Computed values

## Zr3Co3CuSnBi2 (space group Imm2)
r2SCAN+rVV10 results
compression modulus: 141 GPa

## YVO4 (space group I41/amd), temperature: 300
Boltzmann equation in r2SCAN results
r2SCAN BTE lattice thermal conductivity at 300 K, averaged over x, y and z: 9.25 W/m-K
lowest directional κ_L at 300 K (r2SCAN, phonon BTE): 8.14 W/m-K
lattice thermal conductivity anisotropy ratio κ_max/κ_min at 300 K (BTE, r2SCAN): 1.41
average phonon broadening relative to mode frequency at 300 K from the BTE with the r2SCAN functional: 1.90 %
fractional contribution of intermode tunnelling to κ_ph at T = 300 K from the phonon Boltzmann equation in r2SCAN: 4.90 %
expt.: thermal conductivity 8.9 W/(m K) (in the basal plane, 295 K, quasi-one-dimensional flash method)

## tetragonal ordered BeSe0.8S0.2 (space group #119)
r2SCAN+rVV10 results
cell volume per atom: 16.5 Å³/atom

## monoclinic ordered SnTe0.25Se0.75 (space group #6), temperature: 900, bands: hse06, carriers: electrons, doping: 19
r2SCAN's bands fitted to HSE06's (with spin-orbit coupling) results
SOC-included HSE06 gap of the input bands: 0.76 eV

## K2AgAlAs2 (space group Ibam)
r2SCAN, harmonic results
r2SCAN-calculated lowest optical vibrational frequency at Γ (minus sign for imaginary modes): 50 1/cm
ω_max(Γ) (r2SCAN, no LO-TO splitting): 344 1/cm
DFT (r2SCAN) frequency of the lowest-lying period-doubling lattice mode (imaginary taken as negative): 25 1/cm
r2SCAN most negative phonon frequency (0 if no imaginary modes): 0 1/cm
highest frequency in the r²SCAN phonon dispersion: 350 1/cm
r²SCAN mean phonon frequency: 141 1/cm

## tetragonal LiZr4C4O (space group #139)
r2SCAN results
net spin moment: 0.00 μ_B/atom

## KTP-type TlTiO(AsO4)
HSE06 results
theoretical minimum direct energy gap: 4.15 eV

## tetragonal Ti3In (space group #139)
r2SCAN results
maximum local magnetic moment: 0.79 μ_B
J_s: 0.00 T
magnitude of the spin polarization at the Fermi level: 0.00 %

## fcc NbH2
r2SCAN results
ρ: 6.71 g cm⁻³
E_compound − E_competing phases: -32 meV atom⁻¹
E_coh: 3.96 eV atom⁻¹
total density of states (TDOS) at E_F: 0.31 per eV per atom
expt.: cohesive energy 4.13 eV per atom

## cubic AcAlO3 (space group #221), temperature: 300
r2SCAN results
maximum directional lattice thermal conductivity at 300 K from the Boltzmann transport equation with r2SCAN: 15.80 W/m-K
κ_L (avg., isotopically pure, 300 K, r2SCAN-BTE): 15.82 W/m-K
four-phonon scattering rate of heat-carrying phonons normalized to their total rate at 300 K (Boltzmann equation, r2SCAN functional): 4.9 %
κ-weighted median phonon MFP (r2SCAN, BTE, 300 K): 24.7 nm
κ_ph,a (300 K, r2SCAN BTE): 15.80 W/m-K
κ_lat,b (300 K, BTE, r2SCAN): 15.80 W/m-K

## cubic LiTaIrGa (space group #216)
HSE06 results
cell volume per atom: 14.2 Å³/atom

## orthorhombic ordered Hf1.5Ti0.5ON2 (space group #73)
HSE06 results
theoretical VBM–CBM gap: 2.68 eV